EAM (force field) gives monoclinic Fe8Co5Ni3 in P2/m (remark: doubtful: it relaxed to a cell whose proportions differ from the given one's by over 8%) a volume of 11.4 Å³ per atom.
Measurements on unstrained Y2Si2O7 (C2/m) find a volume of 12.92 Å³/atom (280 K, diffraction). DFT (r2SCAN) gives thortveitite-type YDS ((100) in-plane biaxial strain of -2%) a volume of 12.7 Å³ per atom.
DFT-PBE gives rhombohedral Mg2HfSnO6 in R3 a volume of 11.6 Å³ per atom.
Experiment gives KI (Fm-3m) a volume of 44.09 Å³/atom (diffraction). DFT-PBE gives CsCl-type potassium iodide a volume of 40.5 Å³ per atom.